First-principles data

Ti4Si3Ge (space group Fmmm), ε_[001] = -2.4%, uniaxial
functional: LAK
density of states N(E) averaged over approximately EF ± 0.2 eV: 0.524 states/eV per atom

NiCu5 (space group C2/m), (001) biaxial strain, ε∥ = -2.25%, ε⊥ = 0
functional: GGA-PBE
density of states N(E) averaged over approximately EF ± 0.2 eV: 0.397 states/eV per atom

hexagonal close-packed iridium
functional: GGA-PBE
density of states N(E) averaged over approximately EF ± 0.2 eV: 1.151 states/eV per atom
average Fermi velocity: 5.393 10⁵ m/s

TaNb2VN4 (space group R3m), at 4.5 GPa
functional: GGA-PBEsol
density of states N(E) averaged over approximately EF ± 0.2 eV: 0.589 states/eV per atom

Ti2CN (space group P4/mmm), under an applied pressure of 8 GPa
functional: r²SCAN
density of states N(E) averaged over approximately EF ± 0.2 eV: 0.285 states/eV per atom
average Fermi velocity: 6.577 10⁵ m/s

CaMnPb2 (space group I-4m2), (001) in-plane biaxial strain of +1%
functional: GGA-PBE
density of states N(E) averaged over approximately EF ± 0.2 eV: 0.748 states/eV per atom
largest single-site spin moment (m_max): 3.715 μB
E_strained − E_unstrained: 1.070 meV atom⁻¹
average of the two in-plane principal stresses (tension taken as positive): 0.564 GPa

δ′-NbN (space group P63/mmc), started as P63/mmc
functional: r²SCAN
density of states N(E) averaged over approximately EF ± 0.2 eV: 0.177 states/eV per atom
average Fermi velocity: 4.524 10⁵ m/s
Voigt–Reuss–Hill shear modulus: 216.9 GPa
VRH-averaged elastic modulus E: 534.8 GPa
elastic stiffness constant C11: 626.1 GPa
elastic stiffness constant C12: 215.0 GPa
measured: NbN (hexagonal epsilon-NbN, P63/mmc): shear modulus = 200.5 GPa (ceramic, 300 K, ultrasonic interferometry); NbN (ε, hexagonal, P63/mmc): Young's modulus = 480 GPa

TiSi2C3 (space group P3m1), under an applied pressure of 20 GPa
functional: GGA-PBEsol
density of states N(E) averaged over approximately EF ± 0.2 eV: 0.304 states/eV per atom

HfNb3N4 (space group Imm2), (100) in-plane biaxial strain of +1%
functional: GGA-PBE
density of states N(E) averaged over approximately EF ± 0.2 eV: 0.353 states/eV per atom
E_strained − E_unstrained: 4.282 meV atom⁻¹
average of the two in-plane principal stresses (tension taken as positive): 6.063 GPa

CuRuRhNiAl4 (space group Pmm2), shear strain of +0.75% between the [100] and [010] directions
functional: GGA-PBEsol
density of states N(E) averaged over approximately EF ± 0.2 eV: 0.457 states/eV per atom
E_strained − E_unstrained: 0.282 meV atom⁻¹
shearing stress (τ): 0.941 GPa

copper gallium sulfide (space group R-3m)
functional: r²SCAN
density of states N(E) averaged over approximately EF ± 0.2 eV: 0.284 states/eV per atom
average Fermi velocity: 3.878 10⁵ m/s

MoReSSe3 (space group P3m1), under an applied pressure of 4 GPa
functional: PBE+D3(BJ)
density of states N(E) averaged over approximately EF ± 0.2 eV: 0.482 states/eV per atom

TaW2Mo2 (space group Fmm2), shear strain of +0.75% between the [001] and [100] directions
functional: GGA-PBE
density of states N(E) averaged over approximately EF ± 0.2 eV: 0.463 states/eV per atom
E_strained − E_unstrained: 0.313 meV atom⁻¹
shearing stress (τ): 0.812 GPa

AgMnO2 (space group Cmcm), (001) in-plane biaxial strain of +1%
functional: GGA-PBEsol
remark: doubtful
density of states N(E) averaged over approximately EF ± 0.2 eV: 0.175 states/eV per atom
spin polarisation in the vicinity of the Fermi level: 60.61 %

MnCoNi6 (space group P4/mmm), (001) in-plane biaxial strain of -1.6%
functional: GGA-PBEsol
density of states N(E) averaged over approximately EF ± 0.2 eV: 1.164 states/eV per atom
spin polarisation in the vicinity of the Fermi level: -60.20 %
largest single-site spin moment (m_max): 3.171 μB
E_strained − E_unstrained: 4.921 meV atom⁻¹
average of the two in-plane principal stresses (tension taken as positive): -4.865 GPa

AlBNP (space group P3m1)
functional: rev-vdW-DF2
density of states N(E) averaged over approximately EF ± 0.2 eV: 0.130 states/eV per atom

HfCoNiSi2 (space group I-4m2), (100) in-plane biaxial strain of +1.5%
functional: GGA-PBE
density of states N(E) averaged over approximately EF ± 0.2 eV: 0.554 states/eV per atom
spin polarisation in the vicinity of the Fermi level: 11.43 %
largest single-site spin moment (m_max): 0.538 μB

cadmium germanium phosphide (space group R3m), (0001) in-plane biaxial strain of +3%
functional: r2SCAN+D3(BJ)
density of states N(E) averaged over approximately EF ± 0.2 eV: 0.194 states/eV per atom
average Fermi velocity: 3.322 10⁵ m/s

Li3Ag (space group Fm-3m), (001) in-plane biaxial strain of +2.4%
functional: r²SCAN
density of states N(E) averaged over approximately EF ± 0.2 eV: 0.339 states/eV per atom
average Fermi velocity: 8.451 10⁵ m/s
E_strained − E_unstrained: 0.789 meV atom⁻¹
average of the two in-plane principal stresses (tension taken as positive): 0.276 GPa

Ti3PdSi4 (space group Pm)
functional: r²SCAN
density of states N(E) averaged over approximately EF ± 0.2 eV: 0.606 states/eV per atom

LuNi2B2C (space group I4/mmm)
functional: GGA-PBEsol
remark: doubtful: the average over energy may be far from the value at the Fermi level itself, and can even change the other way
density of states N(E) averaged over approximately EF ± 0.2 eV: 0.488 states/eV per atom

antiperovskite Mn4N (space group Pm-3m)
functional: r²SCAN
density of states N(E) averaged over approximately EF ± 0.2 eV: 0.848 states/eV per atom
spin polarisation in the vicinity of the Fermi level: -65.93 %
largest single-site spin moment (m_max): 3.901 μB
measured: ordered moment = 0.9 μB (for Mn, face-centre site)

Sr2HfNbO6 (space group P4/mmm)
functional: LDA
density of states N(E) averaged over approximately EF ± 0.2 eV: 0.237 states/eV per atom

RhPtPb4 (space group I422), shear strain of +4.5% between the [001] and [110] directions
functional: r²SCAN
density of states N(E) averaged over approximately EF ± 0.2 eV: 0.541 states/eV per atom